DFT results

Formula & Symmetry & System & Method & Remark & Highest phonon wavenumber at q = 0 (without LO–TO splitting) [cm⁻¹] & expt. \\
\hline
Co3Cu3Al2 & Fmmm & - & MACE-MPA-0 (machine-learned potential) & without LO-TO splitting & 318 & - \\
ZrO2 & P42/nmc & +2% biaxial strain in the (110) plane & DFT-PBEsol & without LO-TO splitting & 625 & unstrained ZrO2 (tetragonal, P42/nmc): highest zone-centre phonon 648 cm⁻¹ (powder, Raman spectroscopy) \\
Y2ScAlO6 & P-6m2 & -0.5% biaxial strain in the (0001) plane & DFT-r2SCAN & without LO-TO splitting & 841 & - \\
O3-NaRhO2 & R-3m & +1.5% biaxial strain in the (0001) plane, other dimensions held & DFT-PBEsol & without LO-TO splitting & 496 & - \\
tetragonal zircon VBiO₄ & - & at 9 GPa & DFT-PBEsol & without LO-TO splitting & 907 & VBiO4 (I41/amd) at ambient pressure: highest zone-centre phonon 858 cm⁻¹ (Raman) \\
PdLi₂H₄ & I4/mmm & - & PET-OMAD-S (machine-learned potential) & without LO-TO splitting & 1898 & - \\
NbZrN₂ & P-6m2 & (0001) plane strained biaxially by -3% & DFT-PBE & without LO-TO splitting & 652 & - \\
2H delafossite InCuO₂ & - & uniaxial strain ε = +3% along [0001] & PET-OMAD-S (machine-learned potential) & without LO-TO splitting & 658 & unstrained InCuO2 (3-layer polytype, R-3m): highest zone-centre phonon 678 cm⁻¹ (powder, Raman) \\
Ni₂CoFe & R-3m & - & SevenNet-l3i5 (machine-learned potential) & without LO-TO splitting & 327 & - \\
HgZnTe2 & P3m1 & - & DFT-PBE & without LO-TO splitting & 162 & - \\
ordered In₀.₅Ga₀.₅N & Pmc2₁ & uniaxial strain ε = -0.75% along [010] & GFN1-xTB (tight binding) & without LO-TO splitting & 460 & - \\
SnSi₅ & P3m1 & (0001) plane strained biaxially by -2.4% & DFT (LDA) & without LO-TO splitting & 500 & - \\
PbZrBa₂O₆ & P4/mmm & - & MACE-MPA-0 (machine-learned potential) & without LO-TO splitting & 634 & - \\
B2 GaCo & Pm-3m & - & PET-OMat-S (machine-learned potential) & without LO-TO splitting & 227 & - \\
Al₂Ga₂N₃Sb & Pm & - & PET-OMAD-S (machine-learned potential) & without LO-TO splitting & 772 & - \\
rutile SnO2 & P42/mnm & - & PET-OMat-S (machine-learned potential) & without LO-TO splitting & 705 & highest zone-centre phonon 781 cm⁻¹ (Raman) \\